{"compound": "ordered In0.2Ga0.4Al0.4P0.2As0.8", "space_group": "Cm", "method": "PET-OMAD-S (machine-learned potential)", "mean atomic volume [Å^3/atom]": 23}
{"compound": "rock-salt barium telluride", "space_group": "Fm-3m", "method": "SevenNet-l3i5 (machine-learned potential)", "mean atomic volume [Å^3/atom]": 44, "observed": "volume 42.62 Å³/atom (diffraction)"}
{"compound": "ZrSn3S8", "space_group": "C2/m", "method": "SevenNet-l3i5+D3(BJ) (machine-learned potential)", "mean atomic volume [Å^3/atom]": 22}
{"compound": "B20 manganese monosilicide", "space_group": "P213", "method": "GGA-PBEsol", "mean atomic volume [Å^3/atom]": 11, "observed": "volume 11.82 Å³/atom (diffraction)"}
{"compound": "InAlPSb", "space_group": "P3m1", "method": "PET-OMAD-S (machine-learned potential)", "mean atomic volume [Å^3/atom]": 27}
{"compound": "PtNiGe2", "space_group": "P21/m", "method": "GGA-PBEsol", "mean atomic volume [Å^3/atom]": 15}
{"compound": "HInO2", "space_group": "Pmn21", "method": "MACE-MPA-0 (machine-learned potential)", "mean atomic volume [Å^3/atom]": 10, "observed": "volume 9.80 Å³/atom (diffraction)"}
{"compound": "SnSi3O8", "space_group": "P2", "method": "r2SCAN meta-GGA", "mean atomic volume [Å^3/atom]": 9}
{"compound": "vacancy-ordered double perovskite cesium tellurium iodide", "method": "PET-OMat-S (machine-learned potential)", "mean atomic volume [Å^3/atom]": 49}
{"compound": "ScBiSb2Se3Te3", "space_group": "Pm", "method": "PET-MAD-S 1.6+D3(BJ) (machine-learned potential)", "mean atomic volume [Å^3/atom]": 30}
{"compound": "ordered MgSe0.75S0.25", "space_group": "Pm-3m", "method": "rSCAN", "mean atomic volume [Å^3/atom]": 20}
{"compound": "ordered PtSSe0.5Te0.5", "space_group": "P3m1", "method": "PBE+D3(BJ)", "mean atomic volume [Å^3/atom]": 19}
{"compound": "ordered BaZr0.5Ti0.5O3", "space_group": "P4/mmm", "method": "GGA-PBEsol", "mean atomic volume [Å^3/atom]": 14}
{"compound": "ordered Hg0.25Mg0.5Zn0.25S0.5Se0.5", "space_group": "Amm2", "method": "GGA-PBEsol", "mean atomic volume [Å^3/atom]": 24}
{"compound": "NiAs-type SnCu", "method": "GGA-PBE", "mean atomic volume [Å^3/atom]": 19, "observed": "volume 19.33 Å³/atom (diffraction)"}
{"compound": "HgTe", "space_group": "F-43m", "method": "PET-OMat-S+D3(BJ) (machine-learned potential)", "mean atomic volume [Å^3/atom]": 35, "observed": "volume 33.50 Å³/atom (diffraction)"}
{"compound": "Fe2CoNiB2", "space_group": "Fmm2", "method": "PET-OMat-S (machine-learned potential)", "mean atomic volume [Å^3/atom]": 9}
{"compound": "H2CrO2", "space_group": "Cmc21", "method": "rVV10", "remark": "not the ground state", "mean atomic volume [Å^3/atom]": 9}
{"compound": "cesium tetrachloropalladate(II)", "space_group": "P4/mmm", "method": "GGA-PBEsol", "mean atomic volume [Å^3/atom]": 36, "observed": "volume 36.76 Å³/atom (diffraction)"}
{"compound": "Hf4NbC5", "space_group": "I4/mmm", "method": "PET-OMat-S (machine-learned potential)", "mean atomic volume [Å^3/atom]": 12}
{"compound": "A15 Nb3Al", "space_group": "Pm-3n", "method": "SCAN", "mean atomic volume [Å^3/atom]": 17}
{"compound": "RbAuO", "space_group": "I4/mmm", "method": "MACE-MPA-0 (machine-learned potential)", "mean atomic volume [Å^3/atom]": 25}
{"compound": "zinc-blende gallium phosphide", "method": "PET-OMAD-S (machine-learned potential)", "mean atomic volume [Å^3/atom]": 20, "observed": "volume 20.24 Å³/atom (diffraction)"}
{"compound": "alpha-GaPO4", "space_group": "P3121", "method": "GGA-PBE", "mean atomic volume [Å^3/atom]": 14, "observed": "volume 12.60 Å³/atom (173 K, diffraction)"}